Computed values

Within r2SCAN+U, monoclinic Pb2CoTeO6 (#14) is found to have a computed smallest valence-to-conduction band separation at the same k-point of 2.61 eV and a bandgap calculated with spin–orbit coupling (SOC) of 2.58 eV.

cubic InTe (#225) was studied in r²SCAN, where its computed band gap equals 0.0 eV. As measured, InTe (I4/mcm) has a band gap of 0.22 eV (polycrystal, optical absorption).

orthorhombic SrZn2O3 (#44) was studied in r2SCAN, of the electrons alone, at long wavelengths, where its birefringence equals 0.014 and its index of refraction equals 1.985.

monoclinic La6(B3O9)(BO3)3 (#6) (temperature: 300) was studied in Boltzmann equation in the hybrid HSE06, where its average lattice thermal conductivity at room temperature from the Boltzmann transport equation (HSE06) equals 1.56 W/m-K, its lowest principal lattice thermal conductivity (LTC) at room temperature from an HSE06 phonon BTE calculation equals 1.42 W/m-K, its κ_L,max/κ_L,min at room temperature (HSE06, BTE) equals 1.22, its average fractional linewidth Γ/ω at room temperature from the HSE06 phonon BTE equals 3.80 % and its HSE06 BTE fraction of phonon thermal conductivity arising from intermode tunneling at room temperature equals 27.00 %.

Within r²SCAN, the (120) surface of NaMgBrCl2 (Pnma) is found to have a surface energy σ of 0.3 J/m^2.

tetragonal MgTiVO4 (#91) was studied in r2SCAN+U, where its computed smallest valence-to-conduction band separation at the same k-point equals 1.10 eV.

Within HSE06, ZnBeTe2 (P-4m2) is found to have a computed band gap of 2.5 eV.

Within r2SCAN+U, Cu2MoO4 (I-4) is found to have an E_form of -1.2 eV per atom.

Within r²SCAN, hexagonal YZrB4 (#191) (spin-orbit: if heavy) is found to have a r2SCAN resistivity of a square wire of width 8 nm at room temperature, including any spin-orbit correction of 20.9 uOhm cm.

hexagonal PaFeCo4 (#187) was studied in OFR2, where its mass density equals 10.99 g/cm3 and its density of states at the Fermi level equals 1.18 per eV per atom.

cubic BeV4Se8 (#216) was studied in r²SCAN, where its volume equals 20 Å³/atom.

Within HSE06, monoclinic SrLaZrTaO4N2 (#7) is found to have a clamped-ion dielectric permittivity ε(∞) of 5.60, a lowest zone-center optical phonon frequency of 37 cm^-1 and a frequency of the highest optical mode at the Γ point (LO–TO splitting included) of 956 cm^-1.